## orthorhombic Ba1 Hf2 O6 Pb1 in No. 25
DFT (LDA) results
computed smallest valence-to-conduction band gap at the same k-point: 3.645 eV

## tetragonal F2 H4 Lu1 Sc1 in No. 139, lattice parameters set to LuAlH$_4$F$_2$ values
HSE12s results
computed smallest valence-to-conduction band gap at the same k-point: 3.509 eV

## triclinic C$_4$H$_5$N$_3$O$_2$ in No. 1, pressurized to 4 GPa
sX-LDA results
computed smallest valence-to-conduction band gap at the same k-point: 2.529 eV

## rhombohedral Al7 As3 Sb4 in No. 160
hybrid DFT (HSE06) results
computed smallest valence-to-conduction band gap at the same k-point: 1.116 eV

## monoclinic Al1 Bi1 O3 in No. 12, biaxially strained by -1% in the (001) plane
hybrid DFT (HSE06) results
computed smallest valence-to-conduction band gap at the same k-point: 3.929 eV
median optical transition energy: 7.774 eV

## hexagonal S1 Se1 W1 in No. 187
optB88-vdW results
computed smallest valence-to-conduction band gap at the same k-point: 0.827 eV
lab value: S1 Se1 W1 (alloy, P63/mmc): optical gap 1.77 eV (1 layer, micro-photoluminescence peak)

## monoclinic ordered ScTa$_{0.5}$Nb$_{0.5}$N$_2$O in No. 6
B3LYP results
computed smallest valence-to-conduction band gap at the same k-point: 3.938 eV

## trigonal strontium arsenide (Sr$_3$As$_2$) in No. 164
hybrid DFT (HSE06) results
computed smallest valence-to-conduction band gap at the same k-point: 1.393 eV
hole conductivity effective mass (directional harmonic mean): 0.325 m_0

## monoclinic Cd5 S4 Se1 Te1 Zn1 in No. 6
MN12-SX results
computed smallest valence-to-conduction band gap at the same k-point: 1.155 eV

## rhombohedral Cs2 Cu1 K1 Rb2 Sb2 in No. 166
M06-HF results
computed smallest valence-to-conduction band gap at the same k-point: 5.398 eV

## rhombohedral Al6 Mo1 O12 in No. 148
hybrid DFT (HSE06) results
computed smallest valence-to-conduction band gap at the same k-point: 3.979 eV

## Ba3ZrTi2O9 in Amm2, +0.5% biaxial strain in the (001) plane
Hartree-Fock results
computed smallest valence-to-conduction band gap at the same k-point: 12.41 eV

## triclinic Cl6 Pt1 S2 in No. 2, pressurized to 4 GPa
B3PW91 results
computed smallest valence-to-conduction band gap at the same k-point: 3.333 eV

## In5AlP6 in Pm, +2.25% biaxial strain in the (010) plane
PBE0-1/3 results
computed smallest valence-to-conduction band gap at the same k-point: 2.503 eV

## Li3BiO4 in I4/mmm
PBEsol+U results
computed smallest valence-to-conduction band gap at the same k-point: 1.251 eV

## hexagonal Mg2 O5 Sc2 in No. 194, -3% uniaxial strain parallel to [1$\bar{1}$00]
MN15-L results
computed smallest valence-to-conduction band gap at the same k-point: 4.274 eV

## orthorhombic Mg1 Pb2 S3 in No. 38
hybrid DFT (HSE06) results
computed smallest valence-to-conduction band gap at the same k-point: 1.474 eV

## C10H4F2O2S in Pnma, at 1.5 GPa
HSE06+D3 results
computed smallest valence-to-conduction band gap at the same k-point: 4.574 eV
hole conductivity effective mass (directional harmonic mean): 6.658 m_0

## orthorhombic Ba1 O7 Sc4 in No. 31, lattice parameters set to BaGa$_4$O$_7$ values
hybrid DFT (HSE06) results
computed smallest valence-to-conduction band gap at the same k-point: 5.986 eV
median optical transition energy: 9.917 eV

## tetragonal Cu2 O2 Sr1 in No. 141
DFT (r2SCAN) results
computed smallest valence-to-conduction band gap at the same k-point: 2.137 eV
lab value: band gap 3.2 eV (p-type)

## tetragonal Ga1 Li1 S4 Zn2 in No. 121, biaxially strained by -0.8% in the (100) plane
hybrid DFT (HSE06) results
computed smallest valence-to-conduction band gap at the same k-point: 3.734 eV
E$_{strained}$ − E$_{unstrained}$: 0.699 meV atom⁻¹
mean in-plane stress (negative in compression): -0.661 GPa

## HgAlInS2Te2 in C2
HSE06@PBE results
computed smallest valence-to-conduction band gap at the same k-point: 1.509 eV

## PtSeO4 in Cmcm, on the lattice of NiSeO4
evGW@r2SCAN results
computed smallest valence-to-conduction band gap at the same k-point: 1.849 eV

## monoclinic Ag2 Cd1 Se3 Si1 Te1 in No. 8, pressurized to 0.5 GPa
r2SCAN0 results
computed smallest valence-to-conduction band gap at the same k-point: 2.144 eV

## tetragonal ordered Hf$_{0.25}$Zr$_{0.75}$O$_2$ in No. 121, biaxially strained by +0.75% in the (100) plane
optB88-vdW results
computed smallest valence-to-conduction band gap at the same k-point: 4.249 eV

## orthorhombic aluminum tetraoxycarbide (Al$_4$CO$_4$) in No. 36
evGW0@r2SCAN results
computed smallest valence-to-conduction band gap at the same k-point: 6.512 eV
median optical transition energy: 12.03 eV

## C8H4N2Se2 in P21/c, on the lattice of C8H4N2S2
GW (G₀W₀@r2SCAN) results
computed smallest valence-to-conduction band gap at the same k-point: 4.710 eV

## trigonal Cd3 Ga3 O14 Sb1 Si2 in No. 150
r2SCAN0 results
computed smallest valence-to-conduction band gap at the same k-point: 5.172 eV
median optical transition energy: 13.12 eV

## orthorhombic Mg1 N1 O1 Y1 in No. 29
DFT-PBEsol results
computed smallest valence-to-conduction band gap at the same k-point: 0.642 eV

## indium nitride (InN), under +2.25% shear between [1$\bar{1}$00] and [11$\bar{2}$0]
B3LYP results
computed smallest valence-to-conduction band gap at the same k-point: 0.905 eV
E$_{strained}$ − E$_{unstrained}$: 1.764 meV atom⁻¹
tangential stress: 1.520 GPa
lab value: unstrained InN (P63mc): band gap 0.7 eV (photoluminescence)

## monoclinic C$_2$H$_{12}$Ga$_2$N$_2$ in No. 14, under +1.5% shear between [001] and [010]
r2SCAN+D3(BJ) results
computed smallest valence-to-conduction band gap at the same k-point: 5.258 eV

## BiSe2 in P-1, at 3 GPa
HSE06+D3(BJ) results
computed smallest valence-to-conduction band gap at the same k-point: 0.777 eV